Computed values

AgZn$_4$S$_4$Cl (space group No. 198)
functional: hybrid DFT (HSE06)
calculated least direct gap: 2.92 eV

Na$_2$CuSb (space group No. 63)
functional: HSE06 with spin-orbit coupling
excess of the least direct gap over the band gap by HSE06 with spin-orbit coupling: 0.28 eV
narrowing of HSE06's band gap by spin-orbit coupling: 0.03 eV

ScIn(BO$_3$)$_2$ (space group No. 148)
functional: DFT (r2SCAN)
electronic permittivity by r2SCAN: 3.54

GdHf$_6$NbO$_{16}$ (space group No. 1)
functional: DFT (r2SCAN)
formation energy: -3.66 eV/atom

KHf3N4 (space group P63/mmc)
functional: r2SCAN+rVV10
formation energy: -1.70 eV/atom

Zr$_3$Si$_2$ (space group No. 127)
functional: r2SCAN with the RPA's correction
mean energy of a set of vacancies with the RPA's correction: 2.70 eV

ZnBeTe$_2$(102) surface (space group No. 122)
functional: RPBE
remark: on (102), O next to Be, H to Te
barrier to splitting gaseous H2O in RPBE: 0.03 eV
barrier to splitting adsorbed H2O in RPBE: 0.76 eV
transition-state energy for splitting H2O in RPBE: 0.03 eV
energy of H2O's fragments side by side in RPBE: -0.07 eV

Zr$_3$TaN$_2$(310) surface (space group No. 63)
functional: DFT (r2SCAN)
surface energy: 2.19 J/m2

Bi$_3$AsO$_6$ (space group No. 2)
functional: HSE06+D3
calculated least direct gap: 3.68 eV
calculated band gap with spin-orbit coupling: 3.20 eV
density: 7.91 g/cm³
energy above competing phases: 47 meV/atom

Bi$_2$Te$_3$ (space group No. 166)
functional: HSE06+D3
calculated band gap: 0.63 eV
measured: band gap = 0.13 eV (trigonal)

Ag$_2$CuPS$_4$ (space group No. 113)
functional: the study of doping limits (r2SCAN, against HSE06's band edges)
p-type doping limit above the valence-band top: -0.52 eV
n-type doping limit below the conduction-band bottom: 1.30 eV

HoOCl (space group No. 129)
functional: hybrid DFT (HSE06)
remark: 4f levels left out
calculated least direct gap: 6.49 eV

Sr2AgAlAs2Se (space group R3m)
functional: hybrid DFT (HSE06)
magnetic moment: 0.00 μB/atom

HfTi$_2$Sn$_3$B$_2$O$_9$N$_2$ (space group No. 143)
functional: DFT (r2SCAN)
formation energy: -2.33 eV/atom

Lu$_2$CuAl(212) surface (space group No. 123)
functional: DFT (PBEsol)
work function: 3.39 eV

Cu$_3$Si$_2$(20-25) surface (space group No. 166)
functional: DFT (r2SCAN)
work function: 4.59 eV

Sc$_3$Mn$_4$Fe$_{14}$In$_4$Sn$_{14}$ (space group No. 65)
functional: DFT (r2SCAN)
largest atomic moment: 3.43 μB
magnetisation: 0.00 T
size of the spin polarisation at Fermi level: 0.00 %
lead of parallel spins over the best other order: -9 meV per magnetic atom

CaNiFeO(PO$_4$)$_2$ (space group No. 62)
functional: r2SCAN+U
calculated least direct gap: 0.76 eV

MnScReO$_7$ (space group No. 147)
functional: r2SCAN+U+rVV10
volume: 12.7 Å³/atom

Mn$_3$FeGe$_2$(011) surface (space group No. 72)
functional: DFT (r2SCAN)
surface energy: 1.21 J/m2

Sr3Al2O6 (space group I4/mmm)
functional: DFT (r2SCAN)
formation energy: -3.17 eV/atom
measured: Sr3Al2O6 (Pa-3): formation enthalpy = -3544.7 kJ/mol, or -3.3398 eV/atom (298 K)

CdZnGe$_2$N$_4$ (space group No. 7)
functional: HSE06+D3
calculated least direct gap: 2.90 eV
calculated band gap with spin-orbit coupling: 2.89 eV
density: 6.60 g/cm³
energy above competing phases: 31 meV/atom

zinc-blende CdTe (space group F-43m)
functional: r2SCANh
volume: 35.2 Å³/atom
measured: volume = 34.01 Å³/atom (diffraction)

Ag$_{15}$Ge$_2$P$_{15}$N$_{32}$ (space group No. 1)
functional: r2SCANh
formation energy: -0.16 eV/atom

MnIrAl2 (space group I4/mmm)
functional: DFT (r2SCAN)
magnetic moment: 0.00 μB/atom

RbLi2Sc3O6 (rubidium lithium scandium oxide) (space group P-3m1, no. 164), (01-14) facet
functional: r2SCAN+rVV10
semilocal ionisation energy: 4.79 eV
semilocal electron affinity: 0.84 eV

delafossite CuGaO$_2$ (space group No. 166)
functional: DD-RSH-CAM with spin-orbit coupling
calculated band gap: 3.17 eV
measured: band gap = 2.55 eV (powder, optical absorption)

ScWCN(10-10) surface (space group No. 186)
functional: DFT (r2SCAN)
surface energy: 2.77 J/m2

m-Li$_2$ZrO$_3$
functional: DFT (r2SCAN)
electron self-trapping energy: 0.36 eV
depth of the self-trapped electron's level: 1.68 eV

BaSrTiO4 (space group P4/nmm)
functional: hybrid DFT (HSE06)
calculated band gap: 3.51 eV

Ti$_5$Al$_3$N$_3$ (space group No. 156), compare: mixture
functional: RPBE
volume in RPBE: 13.20 Å³ per atom
formation energy in RPBE: -1.032 eV per atom

Zr3CTe (space group Cmcm)
functional: DFT (r2SCAN)
magnetic moment: 0.00 μB/atom